cubic Ru2TaTi in Fm-3m, no. 225
functional: DFT (r2SCAN)
ΔEf: -0.60 eV per atom

double perovskite Ba2NbO6Sc, -1.6% equibiaxial strain in (001)
functional: DFT-PBEsol
cell volume per atom: 13.4 A^3/atom

rhombohedral Co3PdSi4 in R3, no. 146
functional: GFN1-xTB (tight binding)
elastic stiffness constant C44: 60.16 GPa
VRH Poisson's ratio: 0.348
isotropic aggregate VP: 5.958 km s⁻¹
polycrystalline transverse sound velocity: 2.879 km s⁻¹
elastic Debye temperature θD: 417.6 K

hexagonal AlGaIn2O6 in P-6m2, no. 187, 8 GPa
functional: HSE06@PBE
calculated minimum direct band gap: 4.391 eV

MnCo7 in P4/mmm, +1% biaxial strain in the (110) plane
functional: MEAM (force field)
cell volume per atom: 11.2 A^3/atom

orthorhombic HfMoSi4Zr2 in Pmmm, no. 47
functional: DFT-PBEsol
ΔEf: -0.46 eV per atom

monoclinic MgTe8Zn7 in Pm, no. 6, ε_[100] = +1.6%, uniaxial
functional: DFT-PBEsol
cell parameter a: 7.591 Å
b-axis lattice constant: 4.284 Å
lattice constant c: 14.17 Å
mass per unit volume: 5.416 g/cm3
average nearest-neighbor distance: 2.640 Å
shortest Mg nearest-neighbour distance: 2.733 Å

cubic AgF3Rb in Pm-3m, no. 221, I4/mcm symmetry prior to optimization
functional: DFT (r2SCAN)
cell volume per atom: 16.5 A^3/atom
lab value: AgF3Rb (I4/mcm): volume 16.94 Å³/atom (diffraction)

orthorhombic Al5As6Ga in Pmm2, no. 25
functional: GFN1-xTB (tight binding)
cell volume per atom: 22.0 A^3/atom

rhombohedral AlGaIn2Se6 in R3, no. 146
functional: DFT-PBE
elastic stiffness constant C44: 13.35 GPa

hexagonal GaInS2 in P63mc, no. 186, +1.5% equibiaxial strain in (0001)
functional: DFT (LDA)
me*: 0.12 mₑ

tetragonal BiGeSbSe4 in I-4m2, no. 119
functional: DFT-PBEsol
ΔEf: -0.20 eV per atom

rhombohedral Pt4S4SeTe3 in R3m, no. 160
functional: DFT-PBEsol
ΔEf: -0.38 eV per atom

Cs2LuAgI6 in Fm-3m
functional: PBE+D3
directional harmonic mean hole mass ⟨1/mh*⟩⁻¹: 0.487 mₑ

cubic PtSiV in F-43m, no. 216, in the unit cell of VRuSi
functional: PET-OMat-S (machine-learned potential)
VRH shear modulus G: 33.65 GPa
Young's modulus E in the Hill approximation: 95.58 GPa
elastic stiffness constant C11: 219.2 GPa
elastic stiffness constant C12: 190.1 GPa
elastic stiffness constant C44: 58.30 GPa
VRH Poisson's ratio: 0.420

rhombohedral MgMnO6Zr2 in R3, no. 146
functional: PBE+U
largest atomic spin magnetic moment: 4.610 Bohr magnetons

orthorhombic Co2Dy6In in Immm, no. 71
functional: DFT-PBE
cell parameter a: 9.331 Å
b-axis lattice constant: 9.670 Å
lattice constant c: 9.963 Å

Sn5Si3 in P-43m
functional: GFN1-xTB (tight binding)
lowest zone-center optical phonon frequency (negative if imaginary): -25.19 cm-1

tetragonal Hf2InKO6 in P4/mmm, no. 123
functional: DFT-PBEsol
remark: without LO-TO splitting
highest Γ-point phonon frequency: 859 cm-1

orthorhombic GaIn3 in Cmmm, no. 65, -1.5% equibiaxial strain in (100)
functional: DFT (r2SCAN)
electronic DOS in a window of about ±0.2 eV centered on the Fermi energy: 0.381 states/eV per atom
mean in-plane stress (negative in compression): -1.247 GPa

orthorhombic NbO4Ta in Pmmm, no. 47, ε_[010] = -1.2%, uniaxial
functional: DFT (r2SCAN)
maximum distance from Ta to its first-shell neighbors: 2.064 Å
average transverse strain: 0.312 %

cubic Li2NbO6Ta in Fm-3m, no. 225
functional: DFT-PBE
remark: without LO-TO splitting
highest Γ-point phonon frequency: 953 cm-1

SiGe in I-4m2
functional: PET-MAD-S 1.6 (machine-learned potential)
elastic stiffness constant C44: 58.80 GPa
VRH Poisson's ratio: 0.243
Vickers hardness (empirical model): 7.174 GPa
isotropic aggregate VP: 5.991 km s⁻¹
polycrystalline transverse sound velocity: 3.489 km s⁻¹
elastic Debye temperature θD: 414.9 K

orthorhombic Co6TaTi2 in C222, no. 21
functional: revTPSS
total magnetic moment per atom: 0.40 Bohr magnetons per atom

LaLuO3 in P3m1, at 4 GPa
functional: DFT-PBEsol
cell volume per atom: 13.9 A^3/atom

BiSbTe3, sheet
functional: DFT-PBE
mean in-plane stiffness (2D Young's modulus): 52.03 N/m

hexagonal BP in P-6m2, no. 187
functional: rev-vdW-DF2
cell volume per atom: 16.0 A^3/atom
lab value: BP (F-43m): volume 11.77 Å³/atom (diffraction)

trigonal AlGaInP3 in P3m1, no. 156, (0001) biaxial strain, ε∥ = -3%, ε⊥ = 0
functional: HSE06@PBE
calculated VBM–CBM gap: 1.79 eV

cubic CaFeH6Mg in F-43m, no. 216, +1.5% equibiaxial strain in (110)
functional: DFT (LDA)
calculated VBM–CBM gap: 1.44 eV

tetragonal Lu2Pd2Sn in P4/mbm, no. 127
functional: DFT (LDA)
remark: doubtful: it includes the strain energy of another functional's geometry
ΔEf: -0.91 eV per atom

trigonal Cr3NiSb4 in P-3m1, no. 164
functional: SevenNet-l3i5 (machine-learned potential)
ΔEf: -0.01 eV per atom

Ta3CrO8 in Immm
functional: DFT (LDA)
total magnetic moment per atom: 0.22 Bohr magnetons per atom